crystal & space group & case & measured & method & result \\
\hline
AlLa$_2$O$_6$Rh & P2$_1$/c, #14 & (112)-oriented surface & - & r2SCAN meta-GGA & ionization potential 5.18 eV \\
6H-BN & P6$_3$mc, #186 & - & BN (h-BN, P63/mmc): Young's modulus 84 GPa (ceramic, 298 K); BN (zincblende, F-43m): shear modulus 410 GPa (ceramic, resonance ultrasound spectroscopy with micromechanics correction) & r2SCAN+rVV10 & modulus of rigidity (G) 405 GPa; Young's modulus 906 GPa \\